Calculated properties

r2SCAN gives RbKCr2F8 [Pmmn] a max. atomic spin moment ms of 2.850 μB.
r²SCAN+D3(BJ) predicts that Pb [Im-3m] has a mean atomic volume of 30.2 A^3/atom. In experiments on Pb (Fm-3m), the volume is 30.32 Å³/atom (diffraction).
HSEsol gives VNbO4 [I-4m2, tetragonal] (nonmagnetic calculation) a calculated E_gap of 0.00 eV.
PBE gives ZnSiAsSb [R3m, rhombohedral] (under biaxial strain of -0.5% in the (0001) plane) a unit cell dimension a of 4.151 Å, a unit-cell edge length c of 20.48 Å, a density of 4.730 g/cc, a ⟨dNN⟩ of 2.525 Å, a d_min(As–first shell) of 2.496 Å and a d_max from As to its first coordination shell of 2.552 Å.
PBEsol predicts that Fe2Co2PdNi3 [Pmm2, orthorhombic] (under biaxial strain of +2% in the (001) plane) has a unit cell dimension a of 3.631 Å, a unit cell dimension b of 3.640 Å, a unit-cell edge length c of 6.877 Å, a density of 9.357 g/cc, a ⟨dNN⟩ of 2.466 Å and a d_min(Pd–first shell) of 2.539 Å.
PBE gives shandite-type Ni3In2S2 (+1.5% [0001] uniaxial strain) a strain averaged over the two transverse directions of -0.365 %.
PBE0 predicts that Hf2ZrO6 [Immm, orthorhombic] has a calculated E_gap of 5.97 eV.
PBE predicts that MnS [P63/mmc, hexagonal] (remark: doubtful) has a density of electronic states g(E) within roughly 0.2 eV on either side of the Fermi level of 0.301 states/eV per atom.
LDA predicts that rock salt VC (under biaxial strain of +0.8% in the (001) plane) has a calculated E_gap of 0.00 eV. When unstrained VC (NaCl type, Fm-3m) is measured, the band gap is 0 eV (a metal, no gap).
SCAN predicts that Ru2PdNi2Si10 [R3m] has a density of electronic states g(E) within roughly 0.4 eV on either side of the Fermi level of 0.292 states/eV per atom.
HSE03 gives a two-dimensional structure of SnSe (biaxial in-plane strain ε = -2%) (remark: doubtful: the k-points may have missed a band edge, or a crossing of bands) an electron affinity (EA) of 3.11 eV.
r2SCAN predicts that Rb2CsScF6 [I4/m, tetragonal] (under biaxial strain of -2.4% in the (110) plane) has an E(ε) − E(0) of 6.062 meV atom⁻¹ and a mean in-plane normal stress in the tension-positive convention of -1.810 GPa.
LDA predicts that alpha-PbO has a formation energy of -1.29 eV/atom. Measurements on it find a formation enthalpy of -219 kJ/mol (litharge, 298 K).
PBE gives Ga3PAs2 [Cm, monoclinic] (under uniaxial strain of +2% in the [010] direction, other dimensions fixed) an E(ε) − E(0) of 3.583 meV atom⁻¹ and a uniaxial stress σ (positive in tension) of 2.474 GPa.
PBE gives Sc3Ga3WO12 [R3, rhombohedral] a mean atomic volume of 11.2 A^3/atom.
vdW-DF2 predicts that GeAs2S2Te2 [R-3m, rhombohedral] has a mean atomic volume of 27.2 A^3/atom.